With r2SCAN+rVV10, we obtain for O4TeZr (P21/c, #14) a formation energy of -2.43 eV atom⁻¹.
With r2SCAN+rVV10, we obtain for the (10-11) surface of AlSiSr (P-6m2, #187) a surface formation energy of 0.87 J m-2.
Calculations on CaCu3Si3Th2 (P-6m2, #187) with DFT-r2SCAN yield a crystallographic density Dx of 7.17 g cm⁻³, a decomposition energy (negative if stable) of 5 meV per atom, a cohesive energy of 5.03 eV atom⁻¹ and a N(EF) of 0.38 per eV per atom.
Calculations on the (110) surface of Y3Cu4Sn4 (Immm) with RPBE yield an adsorption energy of intact H2 (RPBE) of -0.11 eV.
Calculations on ErNi2Si2 (I4/mmm, #139) with DFT-r2SCAN yield a crystallographic density Dx of 7.81 g cm⁻³, a decomposition energy (negative if stable) of -76 meV per atom and a N(EF) of 0.60 per eV per atom.
With learned potential, on a structure that it relaxed and DFT didn't, we obtain for the (0001) surface of WFeP2 (P63/mmc) a MLIP adsorption energy E_ads of C at the MLIP-relaxed geometry of 2.03 eV, a MLIP adsorption energy E_ads of O at the MLIP-relaxed geometry of -0.74 eV and an adsorption energy of C relative to that of O from a machine-learned potential (structures relaxed with the same potential) of 2.77 eV.
With Quantum ESPRESSO (B86bPBE-XDM), we obtain for CHBr2(CN) a lattice energy E_latt of 59.5 kJ/mol and a molar vol. of 70.1 cm³/mol.
With DFT-r2SCAN, we obtain for AuNa3S2 (R-3c, #167) a net magnetization of 0.00 Bohr magnetons per atom.
In experiments on AlP (F-43m), the density is 2.42 g/cm³ and the cohesive energy is 197.6 kcal/mol, or 4.284 eV per atom (atomization energy per formula unit). With r2SCAN+rVV10, we obtain for B3 aluminum monophosphide a crystallographic density Dx of 2.35 g cm⁻³, a decomposition energy (negative if stable) of -561 meV per atom and a cohesive energy of 4.37 eV atom⁻¹.
With DFT-HSE06, we obtain for BiCl2O2Tl (Pmma, #51) a calculated band-gap energy of 1.78 eV.
With r2SCAN+rVV10, we obtain for KLuS2 (R-3m) a crystallographic density Dx of 4.76 g cm⁻³, a decomposition energy (negative if stable) of -195 meV per atom and a cohesive energy of 5.07 eV atom⁻¹.
Calculations on Cr(III)-doped K2NaGaF6 pressurized to 1.1 GPa with our DFT code and PySCF (periodic CASCI) yield a ²E energy of 1.957 eV, a Franck–Condon excitation energy of the ⁴T_2 state of 1.881 eV and an energy of the emitted photon of 1.504 eV.
When Na2Ti3O7 (P21/m) is measured, the volume is 12.16 Å³/atom (diffraction). With DFT-r2SCAN, we obtain for Na2Ti3O7 (P21/m) a volume of 12.1 Å³ per atom.
In experiments on BaNb2O6 (P21/c), the volume is 13.86 Å³/atom (diffraction). Calculations on barium metaniobate (BaNb2O6) (Pbam, #55) with r2SCAN+rVV10 yield a volume of 13.7 Å³ per atom.
With r2SCAN+rVV10, we obtain for Rb3Cd2Cl7 (I4/mmm) a crystallographic density Dx of 3.44 g cm⁻³, a decomposition energy (negative if stable) of 14 meV per atom and a cohesive energy of 3.09 eV atom⁻¹.
With DFT-PBEsol, we obtain for Pb-doped Cu (dilute limit, −1.5 GPa, 175 °C) (remark: positive pressure is hydrostatic tension) a binding energy of the solute–vacancy pair of 0.567 eV, an activation barrier for impurity exchange with a neighbouring vacancy of 0.205 eV and a lattice relaxation volume of the solute of 13.5 Å^3.
Calculations on BiPO4 (Pbcn) with DD-r2SCANH with spin-orbit coupling yield a smallest vertical gap relative to the band gap Eg, both from DD-r2SCANH of 0.00 eV.
Calculations on Cl3Na7O2 (Immm, #71) with DFT-r2SCAN yield a formation energy of -1.62 eV atom⁻¹.
With DFT-r2SCAN, we obtain for ordered CeNBr0.5Cl0.5 (P4mm, #99) a crystallographic density Dx of 5.91 g cm⁻³, a decomposition energy (negative if stable) of 8 meV per atom and a cohesive energy of 5.41 eV atom⁻¹.
With DFT-PBE, we obtain for AcIr2B2 (P6222) a net magnetization of 0.00 Bohr magnetons per atom.
Calculations on the (111) surface of fluorite-type Ga2Pt with PET-MAD yield an ETS for H2 dissociation (relaxed and evaluated with an ML potential) of 0.73 eV and a MLIP energy of adjacent coadsorbed H2 fragments (MLIP-relaxed structures) of 0.30 eV.
With DFT-r2SCAN, we obtain for actinium oxychloride (AcOCl) (P4/nmm, #129) a calculated band-gap energy of 4.84 eV.
In experiments on Co2LaP2 (I4/mmm), the ordered moment is 0.44 μB (tetragonal ThCr2Si2-type, for Co, neutron powder diffraction) and the saturation moment per atom is 0.16 μB. With DFT-r2SCAN, we obtain for ThCr2Si2-type Co2LaP2 (I4/mmm, #139) (remark: the magnetic order is undecided) a maximum atomic magnetic moment μ_max of 0.70 μB, a μ_0M_s of 0.00 T, a spin polarization ratio at the Fermi energy (absolute value) of 0.0 % and a ferromagnetic stabilization energy relative to the lowest competing magnetic order of -1 meV per magnetic atom.
With our DFT code (PBEsol), we obtain for GaN: the GaN(10−10) surface with 1 Ga and 4 H added, structure 99b6bc an energy difference ΔE with respect to the starting configuration of -2.17 eV.